Simulation summary

crystal	space group	case	functional	remark	result	measured
Ag2CdSiS3Te	Cm, #8	ε_biax = +0.8% in the (001) plane	HSE03	-	calculated lowest direct band-gap energy E_dir 1.517 eV	-
strontium dioxide (SrO2)	Pnma, #62	(010) plane strained biaxially by +1.5%, remaining dimensions unchanged	HSE06	-	calculated lowest direct band-gap energy E_dir 4.758 eV	-
SrHgGeSe4	Ama2	-	HSE06	-	calculated lowest direct band-gap energy E_dir 2.100 eV	optical gap = 2.42 eV (at an unstated temperature)
Cu3AgTiTe4	I222, #23	ε_biax = -2.4% in the (001) plane	HSE06	-	calculated lowest direct band-gap energy E_dir 1.701 eV	-
Ti2N2S	Cmc21, #36	under uniaxial strain of +2% in the [001] direction	r2SCAN	-	calculated lowest direct band-gap energy E_dir 1.641 eV	-
pyrite-type TiO2	Pa-3	-	HSE06	-	calculated lowest direct band-gap energy E_dir 3.241 eV; directionally averaged hole effective mass (harmonic mean) 0.778 mₑ; median optical excitation energy 6.013 eV	TiO2 (anatase, I41/amd): smallest direct gap = 3.5 eV, hole mass = 0.8 m_e
ZrPt4S7Se3	P3m1, #156	(0001) plane strained biaxially by +1.6%, remaining dimensions unchanged	GFN1-xTB (tight binding)	-	calculated lowest direct band-gap energy E_dir 0.368 eV	-
MgPb3Sn2S6	P3m1, #156	-	PBE0	-	calculated lowest direct band-gap energy E_dir 1.023 eV	-
Cs2LiYI6	Fm-3m, #225	under uniaxial strain of +1% in the [110] direction	HSE06	-	calculated lowest direct band-gap energy E_dir 4.053 eV; E_strained − E_unstrained 0.207 meV atom⁻¹; uniaxial stress (+ tensile, − compressive) 0.170 GPa	-
Pb6SnSSe6	R3m, #160	-	PBEsol0	-	calculated lowest direct band-gap energy E_dir 0.879 eV	-
Sr3SnTe4	Pmm2, #25	-	HSE06	-	calculated lowest direct band-gap energy E_dir 1.288 eV	-
CI4	I-42m	-	r²SCAN+D3(BJ)	-	calculated lowest direct band-gap energy E_dir 1.104 eV	-
dialuminum trisulfide (Al2S3)	Cm, #8	-	Hartree-Fock	-	calculated lowest direct band-gap energy E_dir 9.165 eV	Al2S3 (P61): band gap = 4.1 eV
Rb2PdH6	Fm-3m, #225	(001) plane strained biaxially by +1%, remaining dimensions unchanged	vdW-DF-C09	-	calculated lowest direct band-gap energy E_dir 3.820 eV	-
sulfurous anhydride (SO2)	Aea2, #41	under 2 GPa	GW (G₀W₀@r²SCAN)	-	calculated lowest direct band-gap energy E_dir 6.910 eV	-
N-diniobium pentoxide	-	ε_biax = +3% in the (100) plane	r2SCAN	-	calculated lowest direct band-gap energy E_dir 2.400 eV	unstrained Nb2O5 (orthorhombic, Pbam): band gap = 3.5 eV
rock-salt yttrium(III) nitride	Fm-3m, #225	-	LDA	doubtful: the gap is so narrow that the bands may be crossed or inverted	calculated lowest direct band-gap energy E_dir 0.369 eV	smallest direct gap = 1.45 eV (powder, optical absorption edge)
C8H18N2O4	C2/m	at 3 GPa	HSE12	-	calculated lowest direct band-gap energy E_dir 7.065 eV	-
NaLiLuSbS4	P2/m	-	revPBE0	-	calculated lowest direct band-gap energy E_dir 3.066 eV	-
ordered Hg0.75Cd0.25S0.5Se0.5	Cmm2, #35	-	HSE06	-	calculated lowest direct band-gap energy E_dir 0.452 eV	-
ordered AlP0.875As0.125	Fmm2, #42	-	RS-DDH	-	calculated lowest direct band-gap energy E_dir 2.220 eV	-
CsBe4As3	P4/mmm	-	r2SCAN	-	calculated lowest direct band-gap energy E_dir 1.117 eV	-
Rb3BiAs6Se12	P-3, #147	at the lattice parameters of K3BiAs6Se12	HSE06	-	calculated lowest direct band-gap energy E_dir 2.337 eV; directionally averaged hole effective mass (harmonic mean) 1.772 mₑ	-
C4H2N10O7	Pc, #7	under 3 GPa	HSE06+D3(BJ)	doubtful: the cell isn't fully relaxed	calculated lowest direct band-gap energy E_dir 3.468 eV; directionally averaged hole effective mass (harmonic mean) 2.700 mₑ	-
MgSnPBi	I212121	-	r2SCAN	-	calculated lowest direct band-gap energy E_dir 0.266 eV	-
AlBN2	P3m1, #156	-	HSEsol	-	calculated lowest direct band-gap energy E_dir 3.314 eV	-
SnGe8Si3	P3m1	-	HSE06	-	calculated lowest direct band-gap energy E_dir 0.214 eV	-
Pb5CdS3Te3	P3m1, #156	-	r²SCANh	-	calculated lowest direct band-gap energy E_dir 0.857 eV; median optical excitation energy 2.993 eV	-
TlGaF6	R-3	-1.5% biaxial strain in the (0001) plane	GW (G₀W₀@HSE06)	-	calculated lowest direct band-gap energy E_dir 6.893 eV	-
PdSe5SF2	P1, #1	-	vdW-DF2	-	calculated lowest direct band-gap energy E_dir 0.907 eV	-
NaAu3HfTe4	P-43m, #215	ε_biax = +3.6% in the (001) plane	r²SCANh	-	calculated lowest direct band-gap energy E_dir 1.500 eV	-
RhBiSe	P213, #198	under 3 GPa	revTPSS	-	calculated lowest direct band-gap energy E_dir 0.674 eV	-